{"formula": "V3S5", "sg": "P-1", "xc": "DFT (r2SCAN)", "magnetisation [T]": 0.41, "spin polarisation at Fermi level [%]": 100}
{"formula": "Cd2Eu5Sb5F", "sg": "Cmcm", "xc": "r2SCAN+rVV10", "magnetisation [T]": 1.11, "spin polarisation at Fermi level [%]": 85}
{"formula": "NiCrAs", "sg": "P-62m", "xc": "DFT (r2SCAN)", "magnetisation [T]": 0.91, "spin polarisation at Fermi level [%]": -17, "observed": "saturation moment per atom = 0.3713 μB (powder, 4.2 K, SQUID magnetometry)"}
{"formula": "AlMoVTi", "sg": "F-43m", "xc": "DFT (r2SCAN)", "magnetisation [T]": 0.032, "spin polarisation at Fermi level [%]": -18}